DFT results

Crystal; Space group; Theory; Remark; Volume [Å³/atom]; lab value
cubic Na₃TeF; Pm3̄m; DFT-HSE06; -; 21; -
Ni8Si7Ge; R3; PET-OMat-S (machine-learned potential); -; 12; -
Ag2V2TiS6; C2/m; PET-MAD-S 1.6 (machine-learned potential); -; 20; -
monoclinic Ag₂PdO₂; C2/m; DFT-r2SCAN; -; 14; Ag2PdO2 (Immm): volume = 13.56 Å³/atom (diffraction)
rhombohedral ordered K₀.₅Na₀.₅Sr₀.₅Ca₀.₅Br₃; R3; DFT (LDA); -; 32; -
monoclinic Na₂PuCl₆; C2/m; DFT-r2SCAN; -; 28; -
monoclinic Fe₃Pt₆Mn₂Ni; C2/m; HSE12s; not the ground state; 15; -
CdAuSn; F-43m; DFT-PBEsol; -; 23; -
triclinic ordered Cs₀.₅K₁.₅H₂SSe; P1; MS-B86bl; -; 30; -
orthorhombic TaWMo₂Ru₂Pt₂; Cmmm; DFT-r2SCAN; -; 15; -
monoclinic Ca₂LaInSe₂S₂; P2/m; MACE-MPA-0+D3(BJ) (machine-learned potential); -; 26; -
tetragonal Sc₄As₂PSe; P4/mmm; DFT-HSE06; -; 20; -
Ga2S2Te; Cc; r²SCAN+D4; -; 25; -
monoclinic YNb₂O₆; C2/m; DFT-r2SCAN; -; 14; -
orthorhombic Cs₂CuMnI₃Cl₃; Fmm2; DFT-PBEsol; -; 32; -
MoRu3Si2; P4/mmm; PET-OMAD-S (machine-learned potential); -; 13; -
trigonal Mn₂NiO₈; P3̄; rVV10; -; 13; -
monoclinic Ba₃Ag₂Au₂In₂; Cm; DFT-PBEsol; -; 28; -
tetragonal HfTaSi; P4/mbm; r²SCAN+SOC; -; 17; -
In2CuCl2Br2; I4/mmm; PET-OMAD-S (machine-learned potential); -; 25; -
rhombohedral SrCrF₆; R3̄m; DFT-r2SCAN; -; 12; volume = 12.52 Å³/atom (diffraction)
monoclinic ordered Ag₂HgSi₀.₅Ge₀.₅S₃Te; Pm; PET-OMat-S+D3(BJ) (machine-learned potential); -; 24; -
tetragonal Pt₃Cu₂; P4/m; MEAM (force field); -; 14; -
monoclinic Li₅RuO₄; C2/m; DFT-PBEsol; -; 10; -
tetragonal ordered GaP₀.₂As₀.₄Sb₀.₄; I4̄m2; DFT-HSE06; -; 25; -
Sc5GeTe5; C2/m; PET-MAD-S 1.6 (machine-learned potential); -; 27; -
tetragonal Ga₂GeSe; I4̄2d; AM05; -; 24; -
monoclinic La₃InSn₃; C2/m; DFT-r2SCAN; -; 31; -
tetragonal ZrMo₂Ga₄; I4/mmm; PET-OMat-S (machine-learned potential); -; 16; -
monoclinic La₃PdPtGe₂; C2/c; DFT-PBEsol; -; 24; -
ScAl2Si2; P-3m1; PET-OMAD-S (machine-learned potential); -; 18; -
tetragonal PtAg; P4/nmm; EAM (force field); -; 16; -